Computed values

formula	space group	method	E_form [eV per atom]	measured
monoclinic Li2In2SiS6	Cc	revPBE	-0.8	-
CeMoO4Cl	Pc	revPBE	-2.3	-
monoclinic Na7Co2O6	C2/c	vdW-DF2	-1.6	-
rock-salt ytterbium monoselenide	-	BLYP	-1.9	formation enthalpy = -443.9 kJ/mol, or -2.3004 eV/atom (298 K)
rhombohedral CrBr3 (chromium tribromide)	R-3	r2SCAN+rVV10	-1.1	formation enthalpy = -433 kJ/mol (298 K)
antifluorite lithium telluride	-	revPBE+D3	-1.1	formation enthalpy = -85 kcal/mol (298 K)
Co2TiSi	Fm-3m	optB88-vdW	-0.6	formation enthalpy = -245 kJ/mol (give or take 0.018, at 298 K, by direct synthesis calorimetry)
tetragonal Nd4InSbS9	P43212	HSEsol	-1.8	-
mullite-type BiMn2O5	-	LDA	-1.8	-
alpha-Al2O3	R-3c	rVV10	-3.2	formation enthalpy = -1670 kJ/mol, or -3.462 eV/atom (corundum, 293 K)
HoMnO3	P63cm	revPBE	-2.5	-
hexagonal Be3Al2Si6O18 (beryllium aluminum silicate)	P6/mcc	MS2	-2.9	formation enthalpy = -9007 kJ/mol (beryl, 298 K)